Computed values

When SnTa (P213, No. 198) is calculated with r2SCAN, the volume per atom is 19.9 Å3/atom. We ran EAM (force field) on PdAg2 (Pnma) and found that its volume per atom is 16.5 Å3/atom. We ran r2SCAN on BiCuBa (P-6m2, No. 187) and found that its volume per atom is 30.9 Å3/atom. When BiCuBa (P63/mmc) is measured, the volume is 30.43 Å³/atom (diffraction). We ran PBEsol on Al3Au2IrZrHf2 (Amm2, No. 38) and found that its volume per atom is 17.6 Å3/atom. We ran HSE06 on SnAuAgSrSe4 (C2, No. 5) and found that its volume per atom is 28.7 Å3/atom. When HfCuMgO4 (Imma, No. 74) is calculated with r2SCAN, the volume per atom is 11.4 Å3/atom. We ran r2SCAN on ZrAg2K2Te4 (C222, No. 21) and found that its volume per atom is 34.2 Å3/atom. We ran LDA on ZrTeSe4 (P2/m, No. 10) and found that its volume per atom is 25.6 Å3/atom. When CoTiSi4 (R-3m, No. 166) is calculated with SevenNet-l3i5 (machine-learned potential), the volume per atom is 14.7 Å3/atom. When Zn2SeTe (I-42m) is calculated with PET-OMAD-S (machine-learned potential), the volume per atom is 25.1 Å3/atom. When GaPdMg3 (Pmmn, No. 59) is calculated with PET-MAD-S 1.6 (machine-learned potential), the volume per atom is 18.7 Å3/atom. When Sb2Te2O7 (C2/m, No. 12) is calculated with PBEsol, the volume per atom is 15.6 Å3/atom. When Zr6N2O (Pnnm, No. 58) is calculated with MACE-MPA-0 (machine-learned potential), the volume per atom is 16.1 Å3/atom. We ran r2SCAN+rVV10 on AlCo4W (P-3m1, No. 164) and found that its volume per atom is 12.0 Å3/atom. We ran r2SCAN+D3(BJ) on SbSe2 (P-1, No. 2) and found that its volume per atom is 28.2 Å3/atom. When LaScO2 (C2/m) is calculated with MACE-MPA-0 (machine-learned potential), the volume per atom is 19.7 Å3/atom. When BiRu2O6 (P-31m, No. 162) is calculated with PBEsol, the volume per atom is 12.5 Å3/atom. We ran r2SCAN+D3(BJ) on In2HfO5 (Cmcm) and found that its volume per atom is 14.2 Å3/atom. When Ba2ZnNAs (P21/m) is calculated with r2SCAN, the volume per atom is 26.2 Å3/atom. When CoNi3Cu2 (P4mm) is calculated with r2SCAN, the volume per atom is 10.9 Å3/atom. When LaGaO3 (Imma) is calculated with PBEsol, the volume per atom is 11.7 Å3/atom. In the lab, LaGaO3 (Pnma) shows a volume of 11.78 Å³/atom (diffraction). We ran vdW-DF3-opt2 on Ru2NbTa3 (Amm2, No. 38) and found that its volume per atom is 16.4 Å3/atom. We ran PET-MAD-S 1.6 (machine-learned potential) on Be4RbP3 (C2/m, No. 12) and found that its volume per atom is 16.2 Å3/atom. When ZrHf2C2N (P-3m1, No. 164) is calculated with PET-MAD-S 1.6 (machine-learned potential), the volume per atom is 12.5 Å3/atom. We ran r2SCAN on Pt2SeS (P4/mmm, No. 123) and found that its volume per atom is 17.0 Å3/atom. When ZnPt3V2 (P4/mmm, No. 123) is calculated with MACE-MPA-0 (machine-learned potential), the volume per atom is 14.3 Å3/atom. When Ga4SiGeSe2 (I-4, No. 82) is calculated with M06-SX, the volume per atom is 23.3 Å3/atom. We ran PBEsol on CdK2GeSe3S (Cm, No. 8) and found that its volume per atom is 26.0 Å3/atom. We ran r2SCAN+D3(BJ) on Pd2Nb (I4/mmm, No. 139) and found that its volume per atom is 15.7 Å3/atom. When SnPd3Ni3Sr2 (P1, No. 1) is calculated with PET-OMat-S (machine-learned potential), the volume per atom is 19.0 Å3/atom. When ilmenite-type magnesium titanate is calculated with r2SCAN, the volume per atom is 10.2 Å3/atom. Experiment gives it a volume of 10.25 Å³/atom (diffraction). When CuMgAs (P63mc, No. 186) is calculated with PET-OMAD-S (machine-learned potential), the volume per atom is 16.2 Å3/atom. Experimentally, CuMgAs (P4/nmm) has a volume of 16.31 Å³/atom (diffraction).